Simulation summary

* mu-Nb6Co7 (space group R-3m), -1% uniaxial strain along [0001]: DFT-PBEsol V/N 13.1 Å^3/atom
* hexagonal KBaBi (space group P-62m): DFT-r2SCAN V/N 42.8 Å^3/atom
* Mn3NP (space group Cmcm), spins alternating (100) planes: HSE12 total magnetic moment per atom 0.00 μB per atom
* cubic V6PdPt (space group Pm-3): MACE-MPA-0 (machine-learned potential) longitudinal wave velocity of the polycrystalline aggregate 5.524 km/s, transverse sound velocity vt of the polycrystalline aggregate 2.864 km/s, elastic Debye temperature θD 397.4 K
* tetragonal W3Si2 (space group P4/mbm), under biaxial strain of +1% in the (001) plane: DFT-r2SCAN electronic DOS in a window of about ±0.2 eV centered on the Fermi energy 0.468 states/eV per atom, E(ε) − E(0) 3.265 meV/atom, average in-plane stress (tensile positive) 3.410 GPa
* hexagonal MgHgSe2 (space group P-6m2): DFT-PBEsol electronic DOS in a window of about ±0.2 eV centered on the Fermi energy 0.103 states/eV per atom, Voigt–Reuss–Hill shear modulus 12.75 GPa, modulus of elasticity (Hill average) 35.42 GPa, elastic constant C11 76.11 GPa, elastic constant C12 59.72 GPa, elastic constant C13 37.00 GPa
* trigonal Pb4Cd2Se5Te (space group P-3m1): DFT-PBEsol elastic constant C33 81.88 GPa, elastic constant C44 35.43 GPa, VRH Poisson's ratio 0.299, longitudinal wave velocity of the polycrystalline aggregate 3.380 km/s, transverse sound velocity vt of the polycrystalline aggregate 1.810 km/s, elastic Debye temperature θD 200.6 K
* beta-RbCuC2: PET-MAD-S 1.6+D3(BJ) (machine-learned potential) Voigt–Reuss–Hill shear modulus 17.22 GPa, modulus of elasticity (Hill average) 44.19 GPa, elastic constant C11 31.46 GPa, elastic constant C12 20.10 GPa, elastic constant C13 -9.06 GPa, elastic constant C33 340.2 GPa
* triclinic C5H9I4Hg2NO2 (space group P1): DFT (LDA) (remark: doubtful: it includes the strain energy of another functional's geometry) E_form -0.51 eV/atom
* tetragonal RbPbTe2 (space group I4/mcm): DFT-PBEsol computed bandgap energy 0.00 eV
* LaRh2O6 (space group P-31m), +2.4% biaxial strain in the (10-10) plane, other dimensions held: DFT-r2SCAN total magnetic moment per atom 0.33 μB per atom
* HfTa2AlC4 (space group P-1): DFT-PBEsol electronic DOS in a window of about ±0.4 eV centered on the Fermi energy 0.194 states/eV per atom
* tetragonal CeOBiS2 (space group P4/nmm): MVS total magnetic moment per atom 0.15 μB per atom
* tetragonal ZnCoS2 (space group P-4m2), at the lattice parameters of ZnCoSe2: DFT-HSE06 total magnetic moment per atom 0.00 μB per atom
* rhombohedral LuWN3 (space group R3c): PET-OMat-S (machine-learned potential) elastic constant C44 33.51 GPa, VRH Poisson's ratio 0.376, longitudinal wave velocity of the polycrystalline aggregate 4.654 km/s, transverse sound velocity vt of the polycrystalline aggregate 2.075 km/s, elastic Debye temperature θD 302.7 K
* monoclinic LaPtAu2 (space group C2/c), under an applied pressure of 1.5 GPa: rMS-RPBEl electronic DOS in a window of about ±0.2 eV centered on the Fermi energy 0.439 states/eV per atom
* Pb2Sn2TeSSe2 (space group Cm): rev-vdW-DF2 V/N 28.6 Å^3/atom
* r-BN (space group R3m), +3% shear strain between [1-100] and [11-20]: DFT-HSE06 me* 0.48 m0
* hexagonal TiZnGa (space group P63/mmc): DFT-r2SCAN B0 123 GPa
* tetragonal Ni2PdAl (space group P4/mmm), at the lattice parameters of PdPt2Al: WC total magnetic moment per atom 0.17 μB per atom
* monoclinic Pb2LaNbO6 (space group C2/m): DFT-PBEsol me* 0.36 m0
* rock-salt rubidium fluoride: GW (G0W0@PBE) computed minimum direct band gap 9.127 eV; vs observed: band gap = 10.4 eV
* VAu4 (space group I4/m), spins up-up-down: DFT-PBEsol total magnetic moment per atom 0.13 μB per atom; vs observed: VAu4 (I4/m): saturation moment per atom = 0.2013 μB (pulsed-field magnetization)
* tetragonal copper iron sulfide (CuFeS2) (space group I-4), uniaxial strain ε = +3% along [001]: PBEsol+DMFT largest paramagnetic-state d-shell local moment at long times 2.289 μB, largest unscreened (instantaneous) d-shell local moment 2.703 μB
* trigonal zinc sulfide (ZnS) (space group P3m1): DFT-PBEsol me* 0.17 m0; vs observed: ZnS (phase not stated): electron mass = 0.28 m_e (300 K)
* orthorhombic Sr2CaBi2 (space group Cmc21): DFT-PBEsol V/N 36.8 Å^3/atom
* Au2CdZn (space group I4/mmm): DFT-HSE06 computed bandgap energy 0.00 eV
* tetragonal TlAu2PO4 (space group I-42m): BLYP (remark: doubtful: it includes the strain energy of another functional's geometry) E_form -0.87 eV/atom
* Pt3Ni3GeSi5 (space group P4mm): SCAN (remark: doubtful: it includes the strain energy of another functional's geometry) E_form -0.51 eV/atom
* monoclinic Y6ScInN8 (space group P2/m), uniaxial strain ε = +1.6% along [100]: DFT-PBEsol mh* (harmonic average over directions) 0.428 m0, E(ε) − E(0) 2.951 meV/atom, σ (uniaxial, tension positive) 4.374 GPa
* monoclinic ScAg3As2O8 (space group C2/m), +2.4% biaxial strain in (100), no Poisson relaxation: DD-PBE0 computed minimum direct band gap 3.372 eV
* orthorhombic In5As3S3 (space group Pmm2), under biaxial strain of +3.6% in the (010) plane: PET-MAD-S 1.6 (machine-learned potential) V/N 30.1 Å^3/atom